Simulation summary

IrGeP in P2_13
functional: r2SCAN
volume: 16.8 Å3/atom

Ni2LiP2 in I4/mmm
functional: r2SCAN
volume: 12.7 Å3/atom
observed: volume 13.04 Å³/atom (diffraction)

Pb3GeS4 in P-1
functional: r2SCAN
volume: 25.8 Å3/atom

half-Heusler MgLiSb
functional: rev-vdW-DF2
volume: 24.4 Å3/atom